First-principles data

[PBE] hexagonal B1 Fe2 O12 P3 (#176): mean atomic volume = 12.0 Å³ per atom [experiment: volume 11.49 Å³/atom (293 K, diffraction)]
[vdW-DF2] cubic tetraiodosilane (#205): mean atomic volume = 46.6 Å³ per atom [experiment: volume 42.98 Å³/atom (diffraction)]
[optB86b-vdW] tetragonal ADA (#122): mean atomic volume = 9.4 Å³ per atom [experiment: volume 9.53 Å³/atom (diffraction)]
[revPBE+D3] tetragonal zinc dibromide (#142): mean atomic volume = 28.2 Å³ per atom [experiment: volume 29.42 Å³/atom (diffraction)]
[BEEF-vdW] zircon-type yttrium arsenate (#141): mean atomic volume = 13.6 Å³ per atom [experiment: volume 12.40 Å³/atom (diffraction)]
[revPBE+D3] monoclinic Ba3 O15 Sr2 Ti5 (#12): mean atomic volume = 12.4 Å³ per atom
[OFR2] ZnTe (F-43m): mean atomic volume = 27.8 Å³ per atom [experiment: volume 28.22 Å³/atom (diffraction)]
[optB86b-vdW] c-boron phosphide: mean atomic volume = 11.7 Å³ per atom [experiment: volume 11.77 Å³/atom (diffraction)]
[vdW-DF3-opt2] hexagonal Mo3 Ni2 O8 (#186): mean atomic volume = 10.8 Å³ per atom
[r²SCAN] 1T-tin(IV) selenide (#164): mean atomic volume = 27.8 Å³ per atom [experiment: volume 25.73 Å³/atom (diffraction)]
[PBEsol] Ruddlesden–Popper Sr3Ti2O7: mean atomic volume = 12.7 Å³ per atom [experiment: volume 12.92 Å³/atom (diffraction)]
[revPBE] AuBe5-type ZrNi5 (#216): mean atomic volume = 12.8 Å³ per atom
[PBE] orthorhombic Cu2 Rb1 S4 V1 (#40): mean atomic volume = 24.0 Å³ per atom [experiment: volume 22.71 Å³/atom (293 K, diffraction)]
[HSEsol] A15 V3Si (Pm-3n): mean atomic volume = 12.3 Å³ per atom [experiment: volume 13.30 Å³/atom (diffraction)]
[HSEsol] rhombohedral chromium(III) bromide: mean atomic volume = 27.6 Å³ per atom [experiment: volume 25.74 Å³/atom (diffraction)]
[r2SCAN+rVV10] hcp zinc: mean atomic volume = 14.1 Å³ per atom [experiment: volume 15.21 Å³/atom (diffraction)]